{"compound": "NaCl-type indium monotelluride", "system": "at 3 gigapascals", "method": "PBE+D3", "average volume per atom [Å^3/atom]": 28.8, "experiment": "InTe (Fm-3m) at ambient pressure: volume 29.22 Å³/atom (diffraction)"}
{"compound": "AuAsSSe", "space_group": "R3m", "system": "at 3 gigapascals", "method": "revPBE", "average volume per atom [Å^3/atom]": 24.1}
{"compound": "Li2AgP", "space_group": "Cmcm", "method": "DFT (PBE)", "average volume per atom [Å^3/atom]": 16.9}
{"compound": "Ac2ZnSn", "space_group": "Fm-3m", "system": "-0.5% biaxial strain in the (001) plane", "method": "MACE-MPA-0 (machine-learned potential)", "average volume per atom [Å^3/atom]": 32.5}
{"compound": "InAl₂GaAs₃Sb", "space_group": "P1", "method": "SevenNet-l3i5 (machine-learned potential)", "average volume per atom [Å^3/atom]": 26.9}
{"compound": "Mn3Co6Ga2Sb", "space_group": "P-3m1", "method": "DFT (PBE)", "average volume per atom [Å^3/atom]": 12.3}
{"compound": "NbReTe4", "space_group": "P-6m2", "method": "r2SCAN+rVV10", "average volume per atom [Å^3/atom]": 26.6}
{"compound": "Al₃NPAs", "space_group": "P3m1", "system": "+2.4% uniaxial strain parallel to [0001]", "method": "DFT-LDA", "average volume per atom [Å^3/atom]": 17.4}
{"compound": "Sr₂OS", "space_group": "R3̄m", "method": "MACE-MPA-0 (machine-learned potential)", "average volume per atom [Å^3/atom]": 22.2}
{"compound": "GaYAs2", "space_group": "P3m1", "method": "DFT (PBE)", "average volume per atom [Å^3/atom]": 29.1}
{"compound": "Ge₄ScBi₃Te₁₀", "space_group": "Pm", "system": "+0.75% biaxial strain parallel to (001)", "method": "DFT (PBEsol)", "average volume per atom [Å^3/atom]": 31.0}
{"compound": "Cu₂SBr₂", "space_group": "Pmmm", "method": "DFT-LDA", "average volume per atom [Å^3/atom]": 22.4}
{"compound": "Ti₂VMn₂Zn₃", "space_group": "Amm2", "method": "DFT (PBEsol)", "remark": "doubtful", "average volume per atom [Å^3/atom]": 13.6}
{"compound": "Hg₄Se₃S", "space_group": "P4̄3m", "system": "-2.4% biaxial strain parallel to (001)", "method": "PET-MAD-S 1.6+D3(BJ) (machine-learned potential)", "average volume per atom [Å^3/atom]": 28.1}
{"compound": "GeSSe", "space_group": "P3m1", "method": "DFT-LDA", "average volume per atom [Å^3/atom]": 20.1}
{"compound": "Nb6SiC2N3", "space_group": "Amm2", "system": "-0.8% uniaxial strain along [001]", "method": "r2SCAN meta-GGA", "average volume per atom [Å^3/atom]": 12.1}